First-principles data

* ordered Ge0.25Si0.75O2 (space group P3, no. 143): RPBE average volume per atom 16.5 Å³ per atom
* rutile germanium(IV) oxide (space group P4_2/mnm, no. 136): r2SCAN average volume per atom 9.3 Å³ per atom; vs lab value: volume 9.23 Å³/atom (diffraction)
* ScB2As3 (space group P-3m1, no. 164): PBE+D3(BJ) average volume per atom 15.7 Å³ per atom
* ZnN4H8Br2 (space group C2/m, no. 12), +2% biaxial strain in the (001) plane: PET-MAD-S 1.6 (machine-learned potential) average volume per atom 10.8 Å³ per atom
* Al2Ni6Ho3 (space group Im-3m, no. 229): PBE average volume per atom 15.9 Å³ per atom; vs lab value: volume 15.96 Å³/atom (diffraction)
* ZrMgS3 (space group P1, no. 1): PBEsol (remark: doubtful: it relaxed to a cell whose proportions differ from the given one's by over 8%) average volume per atom 21.3 Å³ per atom
* TiRuO4 (space group Cmmm): CHGNet 0.3.0 (machine-learned potential) average volume per atom 11.0 Å³ per atom
* ordered Si0.5Sn0.5 (space group Fm-3m, no. 225), +1.5% biaxial strain in the (001) plane: r2SCAN average volume per atom 22.8 Å³ per atom
* ε-lutetium sesquisulfide, -2% uniaxial strain along [11-20]: PBEsol average volume per atom 23.0 Å³ per atom
* molybdenum sulfoselenide (space group P-3m1, no. 164): PBE+D3(BJ) average volume per atom 18.5 Å³ per atom
* Al3B3N4As2 (space group P3m1, no. 156), at 3 GPa: PBE+D3(BJ) average volume per atom 11.7 Å³ per atom
* Cu2Mn3O5 (space group R-3m, no. 166): MACE-MPA-0 (machine-learned potential) average volume per atom 10.7 Å³ per atom
* CoNi3GeSi3 (space group Pm): MACE-MPA-0 (machine-learned potential) average volume per atom 12.3 Å³ per atom
* TaNbN2 (space group P3m1): SevenNet-0 (machine-learned potential) average volume per atom 13.3 Å³ per atom
* InAlGa2As3Sb (space group Pmm2, no. 25), -1.5% biaxial strain in the (010) plane: PBEsol average volume per atom 24.9 Å³ per atom
* Al5Ta3 (space group Pmmm, no. 47), +2.4% biaxial strain in the (010) plane: r2SCAN average volume per atom 16.5 Å³ per atom
* SbTaCl8 (space group P2/m, no. 10): PBE+D3(BJ) average volume per atom 26.9 Å³ per atom
* Sc2AlN3 (space group Immm, no. 71), +0.5% uniaxial strain along [001]: PBE average volume per atom 10.6 Å³ per atom
* InGaNSb (space group Pmc21), -1% uniaxial strain along [001]: LDA average volume per atom 20.6 Å³ per atom
* ZrTaF6 (space group Fm-3m): LDA average volume per atom 17.1 Å³ per atom
* La2RuAlO6 (space group R-3), -0.5% uniaxial strain along [0001]: SevenNet-l3i5 (machine-learned potential) average volume per atom 12.0 Å³ per atom
* ordered Ge1.5Si1.5N4 (space group P-6, no. 174), +1.6% biaxial strain in the (0001) plane: PET-OMat-S (machine-learned potential) average volume per atom 11.9 Å³ per atom
* gamma′-tetracobalt nitride, no spin: vdW-DF-cx average volume per atom 9.8 Å³ per atom
* cubic hafnium(IV) oxide, at 3 GPa: SevenNet-l3i5 (machine-learned potential) average volume per atom 10.8 Å³ per atom; vs lab value: HfO2 (Fm-3m) at ambient pressure: volume 11.15 Å³/atom (diffraction)